K2Ag2SnSe4 (P2/c): theory against experiment

Volume. Calculations give 27.47 Å³/atom with r2SCAN+rVV10, 28.33 Å³/atom with r²SCAN and 29.3 Å³/atom with GGA-PBE. Measurements give 27.74 Å³/atom (diffraction).